Se in Pm-3m; PET-OMAD-S (machine-learned potential); volume 21.6 Å³/atom; vs measured: Se (P21/c): volume 29.25 Å³/atom (150 K, diffraction)
orthorhombic ZrMnLiF7 in No. 63; PBE+U; net moment 0.50 μB/atom
monoclinic Sn3S4Se2 in No. 8; PBE+D3(BJ); energy of formation -0.49 eV/atom
cubic diamond (carbon), +3.6% shear strain between [110] and [001]; MEAM (force field); energy relative to the unstrained cell 10.42 meV/atom; shear stress 16.48 GPa
magnesium alanate (MgAl2H8), 2D form, +1% biaxial strain in its plane; PET-OMAD-S (machine-learned potential); energy relative to the unstrained cell 0.553 meV/atom; mean in-plane stress, positive in tension 0.385 N/m
orthorhombic Co4Mn3Ge4 in No. 71; DFT (PBE); net moment 1.06 μB/atom
monoclinic V2MnCuTe7 in No. 5; DFT (PBEsol); energy of formation 0.02 eV/atom
monoclinic ZnHg3Se2TeS in No. 6, -2% biaxial strain in the (001) plane; MACE-MPA-0 (machine-learned potential); energy relative to the unstrained cell 4.992 meV/atom; mean in-plane stress, positive in tension -1.052 GPa